Computed values

| formula | symmetry | case | theory | remark | result | experiment |
|---|---|---|---|---|---|---|
| Al4CO4 | Cmc21 | - | HSE | - | cell parameter a 5.733 Å; unit cell dimension b 8.552 Å; lattice constant c 9.097 Å; theoretical density 2.739 g/cm^3; average nearest-neighbor distance ⟨dNN⟩ 1.799 Å; average distance d_avg from O to the 3 nearest atoms 1.808 Å | a = 5.76, b = 8.537, c = 9.121 Å (diffraction, on the paper's own axes) |
| Si₄C₃Ge | #121 | +1% [110] uniaxial strain | HSE | - | cell parameter a 4.680 Å; lattice constant c 9.164 Å; theoretical density 3.657 g/cm^3; average nearest-neighbor distance ⟨dNN⟩ 1.965 Å; shortest center-to-vertex distance in the Si coordination polyhedron 1.909 Å; distance from silicon to the furthest atom in its first coordination sphere 1.972 Å | - |
| Si5C | I-4m2 | at 2.5 GPa | r²SCAN | - | cell parameter a 3.553 Å; lattice constant c 15.33 Å; theoretical density 2.616 g/cm^3; average nearest-neighbor distance ⟨dNN⟩ 2.152 Å; shortest center-to-vertex distance in the Si coordination polyhedron 2.033 Å; distance from silicon to the furthest atom in its first coordination sphere 2.281 Å | - |
| calcium astatide | #164 | - | HSE06+D3 | - | cell parameter a 4.590 Å; lattice constant c 7.371 Å; theoretical density 5.679 g/cm^3; average nearest-neighbor distance ⟨dNN⟩ 3.235 Å; average distance d_avg from At to the 3 nearest atoms 3.235 Å | - |
| In₃NaP₂Te₂ | #115 | biaxially strained by -1% in the (001) plane | HSE | - | cell parameter a 4.267 Å; lattice constant c 13.63 Å; theoretical density 4.581 g/cm^3; average nearest-neighbor distance ⟨dNN⟩ 2.681 Å; shortest center-to-vertex distance in the Te coordination polyhedron 2.767 Å; distance from tellurium to the furthest atom in its first coordination sphere 3.045 Å | - |
| ZnFe₆Ge | #123 | - | r²SCAN | - | cell parameter a 3.641 Å; lattice constant c 7.252 Å; theoretical density 8.172 g/cm^3; average nearest-neighbor distance ⟨dNN⟩ 2.567 Å; shortest center-to-vertex distance in the Ge coordination polyhedron 2.574 Å; distance from germanium to the furthest atom in its first coordination sphere 2.574 Å | - |
| Nb2VBi | P4/mmm | - | r²SCAN | - | cell parameter a 3.533 Å; lattice constant c 5.973 Å; theoretical density 9.930 g/cm^3; average nearest-neighbor distance ⟨dNN⟩ 2.782 Å; average distance d_avg from Nb to the 14 nearest atoms 3.101 Å | - |
| Cu₂TeBr₆ | #148 | -1.2% [11̄00] uniaxial strain | HSE06+D3 | doubtful: the cell may not be fully relaxed | cell parameter a 6.790 Å; lattice constant c 19.73 Å; theoretical density 4.615 g/cm^3; average transverse strain -0.608 % | - |